Calculated properties

According to PBE, ordered Ga₀.₅Al₀.₅P (R3m, no. 160) (+3% equibiaxial strain in (112̄0)) has a lattice parameter a of 3.968 Å, a c of 78.55 Å, a D_calc of 3.020 g/cm^3, an average nearest-neighbor distance of 2.402 Å, a shortest P nearest-neighbour distance of 2.400 Å and a distance from phosphorus to the furthest atom in its first coordination sphere of 2.447 Å.
According to PBE, ordered Ge₀.₅₆₂₅Si₀.₄₃₇₅ (P3m1, no. 156) has a lattice parameter a of 3.966 Å, a c of 26.01 Å, a D_calc of 3.985 g/cm^3, an average nearest-neighbor distance of 2.413 Å, a shortest Si nearest-neighbour distance of 2.356 Å and a distance from silicon to the furthest atom in its first coordination sphere of 2.447 Å.
At the PBEsol level, half-Heusler ScAuSn (F4̄3m, no. 216) shows a lattice parameter a of 6.419 Å, a D_calc of 9.056 g/cm^3 and an average nearest-neighbor distance of 2.780 Å. As measured, ScAuSn (F-43m) has a = 6.419 Å (X-ray diffraction).
At the PBEsol level, ordered Si₀.₅Ge₀.₅ (R3m, no. 160) shows a lattice parameter a of 7.836 Å, a c of 9.603 Å, a D_calc of 3.930 g/cm^3, an average nearest-neighbor distance of 2.382 Å, a shortest Si nearest-neighbour distance of 2.366 Å and a distance from silicon to the furthest atom in its first coordination sphere of 2.399 Å.
According to PBE, BaSrO2 (R-3m) (-3% biaxial strain in the (0001) plane) has a lattice parameter a of 3.707 Å, a c of 19.18 Å, a D_calc of 5.608 g/cm^3, an average nearest-neighbor distance of 2.641 Å, a shortest Ba nearest-neighbour distance of 2.736 Å and a distance from barium to the furthest atom in its first coordination sphere of 2.736 Å.
At the PBEsol level, hafnium silicate (F4̄3m, no. 216) (-2.4% [111] uniaxial strain) shows a lattice parameter a of 8.185 Å, a D_calc of 3.280 g/cm^3, an average nearest-neighbor distance of 1.671 Å, a shortest O nearest-neighbour distance of 1.622 Å, a distance from oxygen to the furthest atom in its first coordination sphere of 1.625 Å and a mean lateral strain ε_lat of 0.897 %. Experimentally, unstrained HfSiO4 (phase not stated) has a density of 6.97 g/cm³.
At the PBE level, Ta₃Ti₂WN₆ (P3, no. 143) (+1.2% equibiaxial strain in (0001)) shows a lattice parameter a of 5.236 Å, a c of 5.725 Å, a D_calc of 11.07 g/cm^3, an average nearest-neighbor distance of 2.065 Å, a shortest Ta nearest-neighbour distance of 2.156 Å and a distance from tantalum to the furthest atom in its first coordination sphere of 2.180 Å.
According to r²SCAN+D3(BJ), ZnSiN2 (P-6m2) has a lattice parameter a of 3.117 Å, a c of 5.400 Å, a D_calc of 4.441 g/cm^3 and an average nearest-neighbor distance of 1.799 Å.
At the r2SCAN level, Hf₃ZrC₂N₂ (I4/mmm, no. 139) (-1.5% equibiaxial strain in (001)) shows a lattice parameter a of 4.524 Å, a c of 9.235 Å, a D_calc of 11.93 g/cm^3, an average nearest-neighbor distance of 2.262 Å, a shortest C nearest-neighbour distance of 2.262 Å and a distance from carbon to the furthest atom in its first coordination sphere of 2.334 Å.
According to PBE, La2NP (R-3m) (+1% biaxial strain in the (0001) plane) has a lattice parameter a of 4.025 Å, a c of 19.77 Å, a D_calc of 5.797 g/cm^3, an average nearest-neighbor distance of 2.797 Å, a shortest N nearest-neighbour distance of 2.742 Å and a distance from nitrogen to the furthest atom in its first coordination sphere of 2.742 Å.
At the PBEsol level, CeMg2Si2-type BaPd₂As₂ shows a lattice parameter a of 4.328 Å, a c of 5.650 Å, a D_calc of 7.845 g/cm^3 and an average nearest-neighbor distance of 2.719 Å. Experiment gives BaPd2As2 (P4/mmm) a = 4.344, c = 5.754 Å (CeMg2Si2-type, primitive tetragonal, powder XRD).
At the PBEsol level, MgAgZn₂ (Fm3̄m, no. 225) shows a lattice parameter a of 6.313 Å, a D_calc of 6.942 g/cm^3 and an average nearest-neighbor distance of 2.734 Å.
At the PBEsol level, SrRuO3 (Imma) (-3% biaxial strain in the (001) plane) shows a lattice parameter a of 5.322 Å, a unit-cell parameter b of 7.544 Å, a c of 5.736 Å, a D_calc of 6.827 g/cm^3, an average nearest-neighbor distance of 2.053 Å and a shortest Sr nearest-neighbour distance of 2.442 Å. Measurements on unstrained SrRuO3 (orthorhombic perovskite, Pnma) find a density of 6518 kg/m³.
According to r2SCAN, Pb2ZrNbO6 (P4/mmm) (+2% biaxial strain in the (001) plane) has a lattice parameter a of 5.930 Å, a c of 4.063 Å, a D_calc of 8.073 g/cm^3, an average nearest-neighbor distance of 2.214 Å, a shortest O nearest-neighbour distance of 2.032 Å and a distance from oxygen to the furthest atom in its first coordination sphere of 2.149 Å.
At the PBEsol level, zinc sulfide (P3m1, no. 156) (-1.2% [0001] uniaxial strain) shows a lattice parameter a of 3.800 Å, a c of 30.58 Å, a D_calc of 4.233 g/cm^3, an average nearest-neighbor distance of 2.310 Å, a shortest Zn nearest-neighbour distance of 2.309 Å and a distance from zinc to the furthest atom in its first coordination sphere of 2.319 Å. In experiments on unstrained ZnS (phase not stated), the density is 4.08 g/cm³.
At the r2SCAN level, Mo₂GaC MAX phase (P6₃/mmc, no. 194) shows a lattice parameter a of 3.063 Å, a c of 13.07 Å, a D_calc of 8.556 g/cm^3, an average nearest-neighbor distance of 2.275 Å, a shortest Ga nearest-neighbour distance of 2.749 Å and a distance from gallium to the furthest atom in its first coordination sphere of 3.063 Å. In the lab, Mo2GaC (P63/mmc) shows a = 3.01, c = 13.18 Å (MAX phase) and a density of 8.79 g/cm³ (theoretical density from lattice parameters).